First-principles data

- C₁₄H₁₂O₈S₄ (#2), under 1.5 GPa pressure: r2SCAN+D4 (remark: doubtful) electron effective mass m* 3.24 m0
- Rh4AuMg3 (P4/mmm): PET-OMat-S (machine-learned potential) wavenumber of the lowest-lying optical phonon at the Brillouin zone centre (negative if imaginary) 37.08 cm-1
- Pt₅ScSb (#123), +3.6% uniaxial deformation along [100]: HSE06 density of states N(E) averaged over approximately EF ± 0.2 eV 0.102 states/eV per atom, energy difference ΔE with respect to the unstrained lattice 11.50 meV per atom, axial stress under uniaxial loading (tensile positive) 6.170 GPa
- BaAu (Pm-3m): BEEF-vdW polycrystalline longitudinal elastic wave velocity vl 2.424 km s⁻¹, polycrystalline shear wave velocity 1.289 km s⁻¹, Debye characteristic temperature from elastic data 133.1 K
- Cs2NiTeO6 (P-3m1), at 8 GPa: GW (G₀W₀@r2SCAN) calculated lowest direct bandgap 4.121 eV
- Ti₃HfO₈ (#71), +1.6% uniaxial deformation along [100]: r2SCAN+D3(BJ)-ATM mean atomic volume 10.9 Å³ per atom
- Mg₂Ge₂BiSb₃ (#5): r2SCAN electron effective mass m* 0.04 m0
- Hf2NbB6 (P6/mmm): SCAN mean atomic volume 9.6 Å³ per atom
- Au₈Rh (#139), +3% uniaxial deformation along [001]: PET-OMat-S (machine-learned potential) energy difference ΔE with respect to the unstrained lattice 1.355 meV per atom, axial stress under uniaxial loading (tensile positive) 0.968 GPa
- LuNbO₄ (lutetium niobate) (#141): PBEsol calculated bandgap 3.98 eV
- PbSi4C4Sn (Cm): WC density of states N(E) averaged over approximately EF ± 0.2 eV 0.151 states/eV per atom
- Mg5S3Se2 (Immm): PET-MAD-S 1.6 (machine-learned potential) wavenumber of the lowest-lying optical phonon at the Brillouin zone centre (negative if imaginary) 101.2 cm-1
- hollandite TiO2 (I4/m): PBEsol mean atomic volume 12.7 Å³ per atom [expt.: TiO2 (P42/mnm): volume = 10.40 Å³/atom (diffraction)]
- ZnFr₄P₂ (#166): PBEsol electron effective mass m* 0.21 m0
- GaIn₅As₄Sb₂ (#156): PBEsol (remark: without LO-TO splitting) ω_max(Γ) 243 cm-1
- V₂MgP₂O₁₀ (#12), -1% uniaxial deformation along [010]: HSE06 largest local spin magnetic moment μ_spin 1.039 μB, energy difference ΔE with respect to the unstrained lattice 1.096 meV per atom, axial stress under uniaxial loading (tensile positive) -2.812 GPa
- C18H12F4 (P-1), +1% uniaxial strain along [010]: HSE06+D3 calculated bandgap 2.31 eV
- AlGa₇TeSe₇ (#156), under 2 GPa pressure: HSE06+D3 unit-cell parameter a 3.756 Å, length of lattice vector c 31.54 Å, D_calc 5.151 g/cc, mean nearest-neighbour distance 2.448 Å, shortest Al–neighbor distance in the first coordination shell 2.436 Å, first-shell Al bond distance (max.) 2.475 Å
- MnTl₂F₅ (#123): PET-OMat-S (machine-learned potential) C44 5.34 GPa, VRH Poisson's ratio 0.335, polycrystalline longitudinal elastic wave velocity vl 2.446 km s⁻¹, polycrystalline shear wave velocity 1.219 km s⁻¹, Debye characteristic temperature from elastic data 149.8 K
- Hg₃CdS₄ (#160): r2SCAN unit-cell parameter a 4.192 Å, length of lattice vector c 40.99 Å, D_calc 6.729 g/cc, mean nearest-neighbour distance 2.563 Å, shortest Hg–neighbor distance in the first coordination shell 2.568 Å, first-shell Hg bond distance (max.) 2.574 Å
- GeTe (germanium telluride) (#194): TASK calculated bandgap 0.00 eV [expt.: GeTe (amorphous): optical gap = 0.5 eV (300 K, photon energy where absorption coefficient is 100 cm-1, optical absorption)]
- VNi7 (Fm-3m), +2% biaxial strain in the (001) plane: SCAN+rVV10 net magnetization 0.30 μB per atom
- MnCdNa₂Cl₆ (#146): PBEsol unit-cell parameter a 6.746 Å, length of lattice vector c 17.60 Å, D_calc 3.060 g/cc, mean nearest-neighbour distance 2.559 Å
- SnS₂ (tin disulfide) (#166), biaxially strained by +0.5% in the (101̄0) plane: vdW-DF (remark: doubtful) hole conductivity effective mass (directional harmonic mean) 1.161 m0
- Zr₃CdO (#63): MACE-MPA-0 (machine-learned potential) VRH shear modulus G 50.38 GPa, aggregate Young's modulus Y (VRH) 133.2 GPa, VRH Poisson's ratio 0.322, polycrystalline longitudinal elastic wave velocity vl 5.146 km s⁻¹, polycrystalline shear wave velocity 2.636 km s⁻¹, Debye characteristic temperature from elastic data 332.9 K
- Sn₂CuAu₂Ni₃ (#6): r2SCAN density of states N(E) averaged over approximately EF ± 0.2 eV 0.522 states/eV per atom
- Au₂Pd₆Re (#12): PBEsol+SOC density of states N(E) averaged over approximately EF ± 0.2 eV 1.099 states/eV per atom
- Ga₃LiAs₂Se₂ (#115): PBEsol electron effective mass m* 0.08 m0
- CClF3 (Cmc21), at 3 GPa: rVV10 (remark: doubtful) hole conductivity effective mass (directional harmonic mean) 2.761 m0
- YbCo2Ga2 (I4/mmm): LDA density of states N(E) averaged over approximately EF ± 0.2 eV 0.508 states/eV per atom
- AlScMgTe₄ (#82), +1% strain along the [110] axis, no transverse cell relaxation: r2SCANh calculated lowest direct bandgap 2.553 eV
- OsMnBaO₆ (#149), biaxially strained by -1.5% in the (0001) plane: r2SCAN unit-cell parameter a 5.030 Å, length of lattice vector c 5.841 Å, D_calc 6.208 g/cc, mean nearest-neighbour distance 1.977 Å, shortest Os–neighbor distance in the first coordination shell 1.923 Å, first-shell Os bond distance (max.) 1.923 Å